Calculated properties

## ZrTa5C3 (space group P3m1, No. 156)
r2SCAN meta-GGA results
density: 13.35 g/cm³
mean nearest-neighbor separation: 2.204 angstrom
a: 3.136 angstrom
unit-cell parameter c: 15.07 angstrom
mean bond length between the Zr site and its 3 nearest neighbours: 2.298 angstrom

## RbAgTe (space group P63/mmc)
HSE06 hybrid DFT results
theoretical electronic band gap: 1.28 eV

## SrSWO6 (space group P3, No. 143)
GGA-PBEsol results
lowest zone-center optical phonon frequency (negative if imaginary): 81.95 1/cm
mean high-frequency relative permittivity: 3.565
isotropically averaged refractive index n(λ → ∞): 1.888
refractive index difference ne − no: -0.283

## ordered SrGaAlTe0.5S3.5 (space group Cm, No. 8), -2.4% uniaxial strain along [100]
PET-OMAD-S (machine-learned potential) results
mean atomic volume: 23.6 Å³/atom

## InBi3S6 (space group R3m, No. 160), +4.5% biaxial strain in the (0001) plane, other dimensions held
HSE06+D3(BJ) results
theoretical minimum direct band gap: 1.238 eV
strain energy: 39.55 meV atom⁻¹
average in-plane normal stress (+ tensile, − compressive): 5.382 GPa

## ordered LiAlSi0.75Ge0.25 (space group P-43m, No. 215)
PET-OMAD-S (machine-learned potential) results
aggregate shear-wave velocity VS: 4.573 km s⁻¹
ΘD (elastic): 581.7 K

## InHg2Y3 (space group P4/mmm, No. 123)
LDA (VWN) results
N(E) within ~0.4 eV of EF: 0.851 states/eV per atom

## 1T-HfSe2 (space group P-3m1, No. 164), at 3 GPa
PBE0 results
theoretical electronic band gap: 1.53 eV
experimental value: HfSe2 (CdI2 type, P-3m1) at ambient pressure: band gap = 1.13 eV (indirect, optical absorption)

## ZnCdMgTe3 (space group Imm2, No. 44)
r2SCAN meta-GGA results
remark: without LO-TO splitting
ω_max(Γ): 275 1/cm

## NbZn (space group P21/m)
GGA-PBEsol results
bulk modulus B0: 154 GPa

## ordered Zn0.5Cd1.5InPN4 (space group P1, No. 1)
HISS results
theoretical electronic band gap: 2.46 eV

## MgZn2S3 (space group P3m1), -0.5% biaxial strain in the (0001) plane
optPBE-vdW results
theoretical minimum direct band gap: 2.240 eV

## Fr2SeS2 (space group Cmc21)
r2SCAN+D3(BJ)-ATM+SOC results
electron effective mass: 0.60 m_e

## fcc YH2
r2SCAN+D3(BJ)-ATM results
mean atomic volume: 11.6 Å³/atom
experimental value: volume = 12.02 Å³/atom (diffraction)

## Sc2InAlN4 (space group R-3m), +0.75% biaxial strain in the (0001) plane
rMS-RPBEl results
mean atomic volume: 11.3 Å³/atom

## WTi2B6 (space group R-3m, No. 166)
r2SCAN meta-GGA results
lowest zone-center optical phonon frequency (negative if imaginary): 205.0 1/cm